Computed values

At the GGA-PBEsol level, a (1 1 0)-oriented cubic Ta-Fe compound TaFe surface (Pm-3m) (film thickness 8.6 Å) shows a net magnetic moment μ of 0.10 μB/atom.
In experiments on Fe2CoGe (F-43m), the saturation moment per atom is 1.25 μB (polycrystal, 5 K, SQUID magnetometry at 5 T). At the HSE level, Fe2CoGe (F-43m) shows a net magnetic moment μ of 1.71 μB/atom.
According to HSEsol, MnFe2ZnN (P4/mmm) has a net magnetic moment μ of 1.71 μB/atom.
According to r²SCAN, tetragonal As1 Ca1 H1 Mn1 (P4/nmm) has a net magnetic moment μ of 1.09 μB/atom.